With DFT-LDA, we obtain for full-Heusler Co₂FeGa (at 6 GPa) a V/N of 10.6 Å³/atom. When Co2FeGa (Fm-3m) at ambient pressure is measured, the volume is 11.80 Å³/atom (diffraction).